Ge2NBr (space group Pmn2_1) | PBE | theoretical Eg: 0.8 eV
PbSn5O6 (space group P4mm), +1.5% biaxial strain in the (001) plane | PBE0@PBE | theoretical Eg: 1.5 eV
AlN (aluminium nitride) | PBEsol | theoretical Eg: 4.1 eV [measured: band gap = 6.2 eV (wurtzite, 298 K)]
Hg2BaP2 (space group P-3m1) | HSEsol | theoretical Eg: 0.0 eV
AlGaNP (space group R3m) | PW91 | theoretical Eg: 0.0 eV
monoclinic HfO2 (space group P21/c), at 6 GPa | GLLB-SC | theoretical Eg: 7.2 eV [measured: HfO2 (monoclinic, P21/c) at ambient pressure: band gap = 5.7 eV]
Ni4InGa (space group P-6m2) | MS2 | theoretical Eg: 0.0 eV
MgTiO3 (magnesium titanium trioxide) (space group P4mm) | r2SCAN | theoretical Eg: 3.4 eV [measured: MgTiO3 (geikielite, R-3): band gap = 3.7 eV]
LiAlO2 (lithium aluminium oxide) (space group P6_3/mmc) | HSE06@PBE | theoretical Eg: 5.4 eV
Ga2In4Se5S, nanosheet, -1.5% equibiaxial in-plane strain | PBEsol | theoretical Eg: 2.0 eV
ordered In0.8Al0.2P (space group R3m) | PBEsol0 | theoretical Eg: 2.3 eV [measured: In0.8Al0.2P (P63mc): band gap = 1.8 eV (nanostructure, 300 K, broad cathodoluminescence peak assigned to the shell)]
ordered InSe0.5S0.5, nanosheet | PBE | theoretical Eg: 1.8 eV
InScO3 (space group R3c), under biaxial strain of +1.5% in the (10-10) plane | TPSS | theoretical Eg: 2.9 eV
Ti2CaBaO6 (space group I-42m), under biaxial strain of +2.4% in the (100) plane | HSE03 | theoretical Eg: 3.2 eV
LaNaAsI (space group P4/mmm) | r2SCAN | theoretical Eg: 0.5 eV
LiZnF3 (space group Pm-3m) | GW (G0W0 from LDA) | theoretical Eg: 2.7 eV